CdSnSeTe, sheet, -1% biaxial strain in its plane / PET-OMat-S (machine-learned potential) / energy relative to the unstrained structure 0.745 meV atom⁻¹ / avg. in-plane σ2D (tension > 0) -0.293 N/m
Os2Co3Ge (P-3m1) / SCAN (remark: doubtful) / E_f 0.23 eV/atom
SrTaNiAs2 (I-4m2) / DFT (r2SCAN) / density of states within about 0.2 eV of the Fermi energy 0.741 states/eV per atom / G_VRH 27.00 GPa / Hill Young's modulus EH 72.70 GPa / c11 137.1 GPa / c12 62.38 GPa / c13 54.22 GPa
TaWHf2C4 (C2/m) / DFT (PBEsol) / density of states within about 0.2 eV of the Fermi energy 0.309 states/eV per atom / G_VRH 217.1 GPa / Hill Young's modulus EH 527.5 GPa / Poisson's ratio (Voigt–Reuss–Hill average) 0.215 / longitudinal wave speed cL in a polycrystal 6.499 km/s / polycrystalline transverse sound velocity 3.916 km/s
HfZrSnSe6 (P3m1) / TPSS (remark: doubtful: it includes the strain energy of another functional's geometry) / E_f -0.79 eV/atom
K2CaTa2O7 (I4/mmm) / SevenNet-0 (machine-learned potential) (remark: without LO-TO splitting) / highest optical phonon frequency at Γ 778 cm⁻¹
InMoIr2 (P4/mmm) / DFT (PBEsol) / lowest optical phonon frequency at Γ (imaginary shown as negative) 101.4 cm⁻¹
MgYRh2Sn2 (P-3m1) / DFT (LDA) / V/N 19.0 Å³/atom
K2NiF4-type Sr2SnO4 (I4/mmm), -3% uniaxial strain along [110], other dimensions held / DFT (LDA) / calculated bandgap 2.90 eV; vs experiment: unstrained Sr2SnO4 (Cmce): optical gap = 4.6 eV (roughly, at an unstated temperature, by optical absorption)
Cs2Rh2NiS4 (Fmmm) / PBEsol+DMFT / maximum dynamically screened moment of a d shell in the paramagnetic state 0.533 μB / maximum instantaneous local moment of a d shell 1.255 μB
CuFeO2 (C2/m) / MS2 / net magnetic moment μ 0.00 μB/atom; vs experiment: CuFeO2 (delafossite, rhombohedral, R-3m): saturation moment per atom = 1.25 μB (powder, in a saturating field, 8 K, pulsed-field magnetization)
Fe2WCSn (P4/mmm) / PET-OMat-S (machine-learned potential) / V/N 13.1 Å³/atom
KMgBiBr6 (P312), at 3 GPa / DFT (r2SCAN) / V/N 30.8 Å³/atom
Zr3PtS4Te4 (P2/m) / r²SCAN+rVV10 / V/N 26.8 Å³/atom
Ge6SSe2Te3 (C2/m) / DFT (LDA) (remark: doubtful: the gap is so narrow that the bands may be inverted) / directionally averaged hole effective mass (harmonic mean) 0.036 mₑ
InBSb2 (P3m1) / HSE12s / density of states within about 0.2 eV of the Fermi energy 0.296 states/eV per atom